First-principles data

| formula | symmetry | case | functional | remark | result | measured |
|---|---|---|---|---|---|---|
| A15 Mo3Ge | Pm-3n | - | r²SCAN | - | formation enthalpy -0.2 eV atom⁻¹ | formation enthalpy -21 kJ/mol |
| Ba5SrTi4O14 | Amm2, no. 38 | - | PBEsol+U | - | CBM effective mass 0.67 m_0 | - |
| MgGa3 | Pm-3m, no. 221 | - | r²SCAN | - | average volume per atom 18 Å³/atom | - |
| Cd4MgHgSe4Te2 | Pmm2, no. 25 | under 3 GPa | r2SCAN0+SOC | - | average volume per atom 29 Å³/atom | - |
| Ga3Al2P2Sb3 | I-4m2, no. 119 | [110], [001] shear strain component = +4.5% | B1WC | - | calculated lowest direct bandgap 0.889 eV | - |
| MgV2O4 | I41/amd | at 5 GPa | HSE06 | doubtful: differences from other cells or methods may come from unequal k-meshes, smearings or other settings | largest atomic spin magnetic moment 1.473 μB | MgV2O4 (I41/amd) at ambient pressure: ordered moment 0.7 μB (for V, neutron diffraction) |
| CoPtPd2Si5 | P3m1, no. 156 | uniaxial strain ε = -3% along [0001] | r²SCAN | - | DOS near EF (about ±0.2 eV) 0.387 states/eV per atom; elastic strain energy 5.072 meV/atom; σ (uniaxial, tension positive) -3.127 GPa | - |
| beta-PbO | Pbcm, no. 57 | uniaxial strain ε = +1.6% along [001] | LDA | doubtful | hole conductivity effective mass (directional harmonic mean) 5.334 m_0 | - |
| In2Ga3P5 | Cm, no. 8 | - | HSE06 | - | calculated energy band gap 2.1 eV | Ga0.6In0.4P (alloy, F-43m): optical gap 1.85 eV (continuous film 3-3.5 nm thick on GaP(111), made by In ion implantation and annealing, optical absorption edge extrapolation) |
| Ni3Sb | P63/mmc, no. 194 | under 20 GPa | HSE06 | - | calculated energy band gap 0.0 eV | - |
| BC8 Si | - | uniaxial strain ε = +3.6% along [001] | modified Tersoff (force field) | - | average volume per atom 18 Å³/atom | unstrained Si (Ia-3): volume 18.26 Å³/atom (diffraction) |
| LiCdInTe2Se | P1 | P1 order with 50% unlike pairs | GW (G0W0 from HSE06) | - | calculated energy band gap 1.9 eV | - |
| Ce2Ir3PdSi4 | P-4m2, no. 115 | - | SevenNet-0 (machine-learned potential) | - | average volume per atom 17 Å³/atom | - |
| HoBi2O4Cl | P4/mmm | - | SCAN+rVV10 | - | largest atomic spin magnetic moment 3.948 μB | - |
| Ba6Ni5O15 | R32, no. 155 | under 9 GPa | r²SCAN | - | average volume per atom 13 Å³/atom | - |
| C14H24N2NiO15P4 | C2/c, no. 15 | under 1 GPa | r2SCAN+rVV10 | - | average volume per atom 9 Å³/atom | C14H24N2NiO15P4 (C2/c) at ambient pressure: volume 9.56 Å³/atom (293 K, diffraction) |
| BaAu2AlSn | P4/nmm, no. 129 | under 1.5 GPa | PET-MAD-S 1.6 (machine-learned potential) | - | average volume per atom 24 Å³/atom | - |
| Ta2Nb2VC5 | R3m, no. 160 | ε_biax = +1.5% in the (0001) plane, all other strains zero | LAK | - | DOS near EF (about ±0.2 eV) 0.369 states/eV per atom | - |
| InAlCl6 | C2, no. 5 | uniaxial strain ε = +1.5% along [100] | r2SCAN+rVV10 | - | median energy of optical excitations 10.01 eV; elastic strain energy 0.706 meV/atom; σ (uniaxial, tension positive) 0.714 GPa | - |
| wurtzite CdSe | P63mc | - | HSE06 | - | calculated energy band gap 1.5 eV | band gap 1.8 eV (hexagonal) |
| UPO | P4/nmm, no. 129 | - | PBEsol | - | elastic tensor component C44 111.8 GPa; Poisson's ratio (Hill) 0.274; aggregate compressional wave velocity VP 5.059 km s⁻¹; speed of sound (shear waves, polycrystal) 2.824 km s⁻¹; Debye temperature from elastic wave velocities 387.0 K | - |
| Rh6Cu3AlIn2 | C2/m, no. 12 | - | PBEsol | without LO-TO splitting | ω_max(Γ) 350 cm^-1 | - |
| TiSnS2Se2 | P-3m1, no. 164 | - | rev-vdW-DF2 | - | elastic tensor component C44 7.85 GPa; Poisson's ratio (Hill) 0.268 | - |
| Bi3MnFeSb3O14 | R-3m, no. 166 | - | PET-OMat-S (machine-learned potential) | not the ground state | bulk modulus K 144 GPa | - |